Simulation summary

Task: estimate the hybrid DFT (HSE06) result for Li₂MgSiS₄ in I-42m, tetragonal (on the lattice of MgLi2SiSe4).
Answer: onset of strong absorption (10 per μm) 4.840 eV, reflectance at 589 nm 11.37 %, refractive index at 589 nm 2.018, extinction coefficient at 589 nm 0.000, refractive index at 193 nm 2.544 and extinction coefficient at 193 nm 1.017

Q: What does PET-OMAD-S (machine-learned potential) give for Pt4CoCuAl6 in I4/mmm (+1% biaxial strain in the (001) plane, other dimensions held)?
A: The energy relative to the unstrained cell is 2.896 meV/atom and the mean in-plane stress, positive in tension is 3.331 GPa.

Q: What does DFT (PBEsol) give for ZrTi2Pt3Si3 in P3m1 (-1% biaxial strain in the (0001) plane)?
A: The calculated band gap is 0.99 eV.

Q: What does PET-OMAD-S (machine-learned potential) give for Cu₄ZrIn in F-43m, cubic?
A: The lowest optical phonon at the zone centre (negative if imaginary) is 86.69 cm⁻¹.

Q: What does DFT (r2SCAN) give for B₂O₃-I (started as P3121)?
A: The lattice constant a is 4.346 Å, the lattice constant c is 8.355 Å, the density is 2.537 g/cm³, the mean distance to the nearest neighbour is 1.368 Å and the shortest distance from B to another atom is 1.366 Å.
When B2O3 (P3121) is measured, a = 4.336, c = 8.34 Å and the density is 2.56 g/cm³ (B2O3-I (hexagonal)).

Task: estimate the r2SCAN+rVV10 result for CuAlS2 in P-4m2.
Answer: volume 18.1 Å³ per atom
When CuAlS2 (I-42d) is measured, the volume is 18.38 Å³/atom (diffraction).

Task: estimate the PET-OMat-S (machine-learned potential) result for Sn₃NiCr₂ in Cmmm, orthorhombic (remark: without LO-TO splitting).
Answer: highest zone-center phonon frequency 255 cm⁻¹

Q: What does rVV10 give for C8H7NO2 in P21 (at 1 GPa) (remark: without LO-TO splitting)?
A: The highest zone-center phonon frequency is 3300 cm⁻¹.

Q: What does DFT (r2SCAN) give for Pb₄Au₃Ba₂As in P-4m2, tetragonal?
A: The density is 10.11 g/cm³, the mean distance to the nearest neighbour is 3.007 Å, the lattice constant a is 5.137 Å, the lattice constant c is 11.01 Å and the mean distance from the Pb site to its first shell of neighbours is 2.892 Å.

Task: estimate the DFT (r2SCAN) result for AgPdSb₄ in P4/mmm, tetragonal.
Answer: density of states within about 0.2 eV of the Fermi level 0.406 states/eV per atom

Task: estimate the r2SCAN+D3(BJ) result for CCl₂F₂ in Fdd2, orthorhombic.
Answer: volume 18.8 Å³ per atom

Q: What does HSE06+D3 give for CH₄N₂Se in Pmc2₁, orthorhombic (+3.6% shear strain between [100] and [001])?
A: The calculated band gap is 4.04 eV.

Q: What does hybrid DFT (HSE06) give for Hg₃ZnBeTe₅ in Pm, monoclinic (-2% biaxial strain in the (001) plane)?
A: The volume is 30.5 Å³ per atom.

Task: estimate the DFT (LDA) result for HgBe₃S₄ in P-43m, cubic.
Answer: bulk modulus 91 GPa

Q: What does vdW-DF3-opt1 give for AgPd₄ in R-3m, rhombohedral (+2% uniaxial strain along [11-20]) (remark: doubtful: the average over energy may be far from the value at the Fermi level itself, and can even change the other way)?
A: The density of states within about 0.2 eV of the Fermi level is 1.692 states/eV per atom.

Q: What does r2SCAN-L give for CoTi₆S₂ in P-62m, hexagonal (remark: doubtful: it includes the strain energy of another functional's geometry)?
A: The formation energy is -0.81 eV per atom.

Q: What does DFT (r2SCAN) give for CaBaF₂ in R-3m, rhombohedral?
A: The lattice constant a is 4.384 Å, the lattice constant c is 18.96 Å, the density is 3.400 g/cm³ and the mean distance to the nearest neighbour is 2.366 Å.

Task: estimate the RPA@r2SCAN result for SnWSe₄ in Cm, monoclinic.
Answer: formation energy -0.22 eV per atom

Q: What does DFT (PBEsol) give for Ti₃Ge in Pm-3n, cubic (remark: without LO-TO splitting)?
A: The highest zone-center phonon frequency is 337 cm⁻¹.

Q: What does hybrid DFT (HSE06) give for Zn₃Pb₂Se₅ in R3m, rhombohedral (at 3 GPa)?
A: The calculated smallest direct gap is 1.541 eV.

Q: What does DFT (r2SCAN) give for Nb10Pb7 in P-31m?
A: The lattice constant a is 8.275 Å, the lattice constant c is 6.078 Å, the density is 10.96 g/cm³ and the mean distance to the nearest neighbour is 2.865 Å.

Q: What does RPA@r2SCAN give for MoVSi₃C₅ in P3m1, trigonal?
A: The formation energy is 0.03 eV per atom.

Q: What does DFT (r2SCAN) give for NbWCd₂N₄ in P-6m2, hexagonal (at 5 GPa)?
A: The lattice constant a is 3.021 Å, the lattice constant c is 11.58 Å, the density is 10.11 g/cm³, the mean distance to the nearest neighbour is 2.199 Å, the shortest distance from Nb to its first shell of neighbours is 2.149 Å and the longest distance from Nb to its first shell of neighbours is 2.149 Å.

Q: What does hybrid DFT (HSE06) give for Cu₇Pd₃ in C2/m, monoclinic?
A: The calculated band gap is 0.00 eV.

Q: What does DFT (PBEsol) give for KO₃Br in P2₁/m, monoclinic?
A: The density is 3.016 g/cm³, the mean distance to the nearest neighbour is 1.895 Å, the lattice constant a is 4.450 Å, the lattice constant b is 6.025 Å, the lattice constant c is 7.201 Å and the β of the conventional cell is 107.8 °.
Experiment gives KO3Br (R3m) a density of 3.27 g/cm³.

Task: estimate the PBEsol+SOC result for Os₂TaMg in P4/mmm, tetragonal.
Answer: formation energy -0.11 eV per atom

Q: What does rev-vdW-DF2 give for MoW₃S₂Se₄Te₂ in P3m1, trigonal?
A: The formation energy is -0.52 eV per atom.

Task: estimate the rev-vdW-DF2 result for VNbO5 in P4/nmm.
Answer: formation energy -2.55 eV per atom

Q: What does HISS give for SnTi₃ in Pm-3m, cubic (+2.25% shear strain between [110] and [001])?
A: The density of states within about 0.2 eV of the Fermi level is 0.790 states/eV per atom, the energy relative to the unstrained cell is 2.658 meV/atom and the shear stress is 2.348 GPa.

Task: estimate the EAM (force field) result for W5Ta in P4/mmm.
Answer: volume 16.1 Å³ per atom

Task: estimate the MACE-MPA-0 (machine-learned potential) result for HgAg₂SiSeTe₃ in Cm, monoclinic (Cm order with 50% unlike pairs) (remark: doubtful: it relaxed to a cell whose proportions differ from the given one's by over 8%).
Answer: highest zone-centre vibration of the computed cell 306.2 cm⁻¹ and energy relative to the Cm order with 67% unlike pairs 69.83 meV/atom

Q: What does DFT (PBEsol) give for La2CdO4 in Cmce (on the lattice of La2CuO4)?
A: The onset of strong absorption (10 per μm) is 4.126 eV, the reflectance at 589 nm is 17.28 %, the refractive index at 589 nm is 2.422, the extinction coefficient at 589 nm is 0.024, the refractive index at 193 nm is 2.436 and the extinction coefficient at 193 nm is 1.261.